ordered Cd0.5Hg0.5S0.75Se0.25 (No. 160) was studied in Stillinger-Weber (force field), where its C44 equals 27.08 GPa, its Poisson's ratio (Voigt–Reuss–Hill average) equals 0.292, its polycrystalline longitudinal sound velocity equals 3.965 km s⁻¹, its isotropic aggregate V_S equals 2.150 km s⁻¹ and its Debye characteristic temperature from elastic data equals 242.1 K.
Cu4SiCS6 (No. 5) was studied in optB88-vdW (remark: doubtful: it includes the strain energy of another functional's geometry), where its formation energy equals -0.2 eV atom⁻¹.
Within LAK, rutile SnO2 (No. 136) ((110) plane strained biaxially by -1.2%) is found to have a calculated band gap of 2.2 eV. In the lab, unstrained SnO2 (P42/mnm) shows a band gap of 3.6 eV (300 K, optical).
Within SCAN, AlPtFeMn (No. 216) is found to have a net magnetization of 1.0 Bohr magnetons per atom.
paraelectric TaLiO3 was studied in PBEsol, where its shear modulus (VRH average) equals 103.3 GPa, its Hill-averaged Young's modulus equals 254.3 GPa, its C11 equals 293.4 GPa, its C12 equals 66.55 GPa and its C13 equals 104.2 GPa. When TaLiO3 (R3c) is measured, the Young's modulus is 200 GPa (approximate value). When TaLiO3 (trigonal, R3c) is measured, the shear modulus is 92.02 GPa (298 K, Hill average of measured adiabatic single-crystal elastic constants).
CuAu-ordered GaAs0.5Sb0.5 (No. 115) (using the In2AsSb cell parameters) was studied in PBE, where its D(E) averaged from about 0.2 eV below to about 0.2 eV above E_F equals 0.458 states/eV per atom.
WSiC2 (P3m1) (-1% uniaxial strain along [11-20]) was studied in PBEsol, where its lattice parameter a equals 3.092 angstrom, its lattice parameter c equals 16.68 angstrom, its mass per unit volume equals 8.566 g/cm3, its mean nearest-neighbor separation equals 1.930 angstrom, its d_min(W–first shell) equals 2.012 angstrom and its longest W bond length in the first coordination shell equals 2.126 angstrom.
alpha-Ta was studied in PBEsol, where its D(E) averaged from about 0.2 eV below to about 0.2 eV above E_F equals 1.302 states/eV per atom, its mean Fermi speed equals 6.134 10⁵ m/s and its E − E(P42/mnm) equals -12.70 meV per atom.
Within HSEsol, Ge5Si3 (P3m1) is found to have a calculated lowest direct band-gap energy E_dir of 0.965 eV.
Within HSE03, a 2D form of WSSe (remark: doubtful) is found to have an EA of 3.8 eV.
Within PET-MAD-S 1.6 (machine-learned potential), Sn2ZrCaSi2 (No. 44) (remark: doubtful: it relaxed to a cell whose proportions differ from the given one's by over 8%) is found to have an incompressibility of 62 GPa.
Within r²SCAN, Pb2Si3 (No. 12) is found to have a formation energy of 0.3 eV atom⁻¹.
HfZr3O8 (Cmmm) (on the lattice of HfTi3O8) was studied in PBEsol, where its mean nearest-neighbor separation equals 1.979 angstrom and its mean distance between the zirconium site and the 6 closest atoms equals 1.993 angstrom.
Within PBEsol, NbTaN (No. 156) (+1% uniaxial deformation along [0001], cell otherwise fixed) is found to have a mean nearest-neighbor separation of 2.159 angstrom, a d_min(N–first shell) of 2.154 angstrom and a longest N bond length in the first coordination shell of 2.167 angstrom.
A 2D form of BiSbSeTe2 (+0.5% in-plane biaxial strain) was studied in HSE06@PBE, where its calculated band gap equals 1.2 eV.
Within PBE, ordered Zr0.5Ti0.5O2 (No. 31) (remark: doubtful) is found to have an average electron effective mass of 1.80 m0.
AlScCu2O4 (No. 164) was studied in PBE, where its calculated band gap equals 1.8 eV.
YSc5N6 (No. 12) was studied in PBE0+D3(BJ)-ATM, where its calculated band gap equals 1.5 eV.
K2BiAsSnS6 (P3) (+1% biaxial strain in the (0001) plane) was studied in LDA, where its average electron effective mass equals 0.68 m0.
Within PBE+D3(BJ), SiO2 (No. 180) is found to have a mean clamped-ion dielectric constant of 2.360. Experiment gives SiO2 (amorphous) an electronic permittivity of 2.25.
CaF2 (No. 123) was studied in PBEsol, where its mass per unit volume equals 3.214 g/cm3, its mean nearest-neighbor separation equals 2.367 angstrom, its lattice parameter a equals 3.685 angstrom, its lattice parameter c equals 2.970 angstrom and its minimum nearest-neighbour distance for Ca equals 2.367 angstrom. When CaF2 (fluorite, Fm-3m) is measured, the density is 3.2 g/cm³ (specific gravity).
Within PBEsol, Os4Al13 (No. 12) is found to have a lattice parameter a of 17.60 angstrom, a unit-cell parameter b of 4.215 angstrom, a lattice parameter c of 7.762 angstrom, a mass per unit volume of 7.124 g/cm3, a mean nearest-neighbor separation of 2.545 angstrom and an angle β between the conventional lattice vectors a and c of 115.8 degrees.
MoCrN2 (No. 164) was studied in BLYP, where its incompressibility equals 310 GPa.
Within RPBE, Al8NiCo2Fe (No. 123) (pressure: 4 GPa) is found to have a calculated band gap of 0.0 eV.